{"compound": "BiSbS₂Te", "space_group": "Cm, #8", "method": "PET-OMAD-S+D3(BJ) (machine-learned potential)", "formation energy [eV/atom]": -0.36}
{"compound": "W3Ta4Mo5", "space_group": "Imm2", "method": "SG4", "density of states within about 0.4 eV of the Fermi level [states/eV per atom]": 0.501, "energy of mixing from WMo3 and WTa3 in the Fm-3m structure [meV/atom]": -96.36}
{"compound": "ordered Cd₀.₂Hg₀.₈Se", "space_group": "I4̄, #82", "method": "HSE06", "formation energy [eV/atom]": -0.40}
{"compound": "In4Ga3P3As4", "space_group": "R3m", "system": "+3% uniaxial strain along [0001], other dimensions held", "method": "GGA-PBEsol", "lowest optical phonon at the zone centre (negative if imaginary) [cm⁻¹]": 29.42}
{"compound": "intermetallic BaMgZnAl", "space_group": "F4̄3m, #216", "system": "at a pressure of 1.5 GPa", "method": "GGA-PBEsol", "remark": "without LO-TO splitting", "highest zone-center phonon [cm-1]": 207}
{"compound": "ordered PbS₀.₄Se₀.₄Te₀.₂", "space_group": "R3m, #160", "system": "under uniaxial strain of +1% in the [0001] direction", "method": "HSE06", "computed smallest direct gap [eV]": 0.883, "energy relative to the unstrained cell [meV/atom]": 0.457, "uniaxial stress, positive in tension [GPa]": 0.510}
{"compound": "Sc2In3N5", "space_group": "Imm2", "method": "optB88-vdW", "remark": "doubtful: it includes the strain energy of another functional's geometry", "formation energy [eV/atom]": -0.75}
{"compound": "NdInOSe2", "space_group": "P4/nmm", "system": "at 1.5 GPa", "method": "r²SCAN", "magnetic moment [μB/atom]": 0.60}
{"compound": "zirconium sulfide ZrS₂", "space_group": "P6₃mc, #186", "system": "under uniaxial strain of +2.4% in the [0001] direction", "method": "HSE06+D3", "mean transverse strain [%]": -0.061}
{"compound": "Ti₄CAs₂N", "space_group": "P3̄m1, #164", "system": "constrained to the Ti₄CSb₂N lattice", "method": "HSEsol", "density of states within about 0.2 eV of the Fermi level [states/eV per atom]": 0.419}
{"compound": "HgRb₂GeSe₄", "space_group": "I4̄2m, #121", "method": "r²SCAN", "volume [Å³/atom]": 30.2}
{"compound": "ordered WSe₁.₅Te₀.₅", "space_group": "P6̄m2, #187", "method": "rVV10", "volume [Å³/atom]": 22.6}
{"compound": "calcium tin oxide CaSn₂O₅", "space_group": "C2/c, #15", "method": "rigid-ion Morse (force field)", "lowest optical phonon at the zone centre (negative if imaginary) [cm⁻¹]": -123.4}
{"compound": "ZrGe4SiN8", "space_group": "R3m", "method": "GGA-PBEsol", "hole mass (harmonic mean over directions) [m_e]": 1.038, "shear modulus (Hill average) [GPa]": 131.5, "Young's modulus (Hill average) [GPa]": 328.1, "elastic constant C11 [GPa]": 422.8, "elastic constant C12 [GPa]": 130.7}
{"compound": "calcium tin sulfide Ca₃SnS₄", "space_group": "P4/mmm, #123", "system": "at a pressure of 6 GPa", "method": "HSE06", "computed band gap [eV]": 0.41}
{"compound": "zinc indium selenide ZnIn₂Se₄", "space_group": "P4̄2m, #111", "experimental value": "ZnIn2Se4 (I-4): volume = 26.60 Å³/atom (diffraction)", "method": "vdW-DF3-opt1", "volume [Å³/atom]": 26.6}
{"compound": "intermetallic ZrCuAg₂", "space_group": "I4/mmm, #139", "method": "GGA-PBEsol", "density of states within about 0.2 eV of the Fermi level [states/eV per atom]": 0.651, "mean Fermi velocity [10⁵ m/s]": 3.693, "shear modulus (Hill average) [GPa]": 32.23, "Young's modulus (Hill average) [GPa]": 89.40, "elastic constant C11 [GPa]": 150.8, "elastic constant C12 [GPa]": 120.4}
{"compound": "intermetallic Pd₂AuSn", "space_group": "Fm3̄m, #225", "method": "LDA", "density of states within about 0.2 eV of the Fermi level [states/eV per atom]": 0.427, "mean Fermi velocity [10⁵ m/s]": 8.729}
{"compound": "intermetallic CoCuAl₂", "space_group": "Pmc2₁, #26", "method": "GGA-PBEsol", "volume [Å³/atom]": 12.3}
{"compound": "indium phosphide InP", "system": "shear strain of +5.4% between the [001] and [110] directions", "method": "r2SCAN+D3(BJ)", "energy relative to the unstrained cell [meV/atom]": 10.80, "shear stress [GPa]": 2.526}
{"compound": "ordered NbOI₁.₅Br₀.₅", "space_group": "P1, #1", "method": "GGA-PBEsol", "remark": "doubtful", "hole mass (harmonic mean over directions) [m_e]": 3.802}
{"compound": "MnSn2", "space_group": "P4/mmm", "method": "r2SCAN+SOC", "remark": "not the ground state", "computed band gap [eV]": 0.00}
{"compound": "intermetallic W₂Ga", "space_group": "I4/mcm, #140", "method": "HSE12s", "computed band gap [eV]": 0.00}
{"compound": "intermetallic Mg₄TiAg", "space_group": "P4/mmm, #123", "system": "constrained to the Mg₄ScAg lattice", "method": "LDA", "density of states within about 0.2 eV of the Fermi level [states/eV per atom]": 0.698}